DFT results

formula, space group, system, functional, remark, computed band gap [eV], experimental value
trigonal Mo3NbC2N2, P3m1, biaxially strained by +3.6% in the (0001) plane, DFT (LDA), -, 0.00, -
Sr2TiFeO6, Fm-3m, on the lattice of Sr2HfFeO6, DFT (LDA), -, 0.00, -
SnZr2CGe2, P3m1, -, vdW-DF2, -, 0.00, -
TiSnS4, -, "sheet, +3% uniaxial strain along a shortest lattice vector, other dimensions held", DFT-PBE, -, 0.20, -
cubic Pb3NBi, Pm-3m, -, HSEsol, -, 0.00, -
LaBiSc2O6, I-42m, -, DFT-PBE, -, 2.30, -
rhombohedral Pb2SeTe, R-3m, "(0001) biaxial strain, ε∥ = +1%, ε⊥ = 0", revPBE, -, 0.73, "unstrained PbSe0.5Te0.5 (alloy, Fm-3m): band gap = 0.3 eV (300 K, optical gap)"
zincite (ZnO), -, -, rev-vdW-DF2, -, 0.78, "band gap = 3.4 eV (wurtzite, 300 K)"
SnCa2Se6O, -, nanosheet, HSE06@PBE, -, 2.59, -
natroxalate (NaCO2), -, +0.5% uniaxial deformation along [010], HSE06@PBE, -, 5.20, -
B2 MnNi, -, -, DFT-PBEsol, -, 0.00, "MnNi (L1_0, P4/mmm): band gap = 0 eV (a metal, no gap)"
monoclinic SeS2, C2, external pressure of 2 GPa, revPBE+D3(BJ), -, 1.09, -
tetragonal Ba2ZrTiO6 (barium zirconium titanium oxide), P4/mmm, biaxially strained by -2.4% in the (001) plane, DFT-PBE, -, 2.25, "unstrained Ba2ZrTiO6 (alloy, Pm-3m): band gap = 3.3 eV (diffuse reflectance)"
Hg4S2SeTe, P3m1, on the lattice of Cd4S2SeTe, PBE+D3, -, 0.00, -
monoclinic Sn4S2SeTe, Pm, "(100) biaxial strain, ε∥ = +1%, ε⊥ = 0", rev-vdW-DF2, -, 0.56, -
monoclinic CaMgO4 (calcium magnesium oxide), P21/c, -, HSE06@PBE, -, 5.85, -
tetragonal Cr2As (chromium arsenide), P4/nmm, -, DFT-PBE, -, 0.00, -
2H-WS2, -, -2.25% uniaxial deformation along [11-20], GW (G0W0@PBE), "doubtful: the step to a band edge, which was taken from another method's bands, may not hold here", 1.47, "WS2 (layered van der Waals crystal, P63/mmc): band gap = 1.4 eV (300 K, ionic liquid-gated ambipolar transistor transfer curves)"
trigonal ScInN2 (scandium indium nitride), P3m1, -, GW (G0W0@PBE), -, 1.70, -
cubic BaSrTi2O6 (barium strontium titanium oxide), Fm-3m, biaxially strained by +1.5% in the (001) plane, DFT-HSE06, -, 3.10, "Ba0.5Sr0.5TiO3 (alloy, Pm-3m): optical gap = 3.96 eV (film)"
Co2AsI, -, "sheet, on the lattice of Fe2AsI", DFT-HSE06, -, 0.00, -
monoclinic NbP2 (niobium phosphide), C2/m, -, WC, -, 0.00, -
rhombohedral AlLiPBr, R3m, -, r2SCAN+rVV10, -, 0.00, -
zinc-blende GaN, F-43m, -, GW (G0W0@PBE), -, 2.59, "band gap = 3.3 eV (zincblende, 0 K)"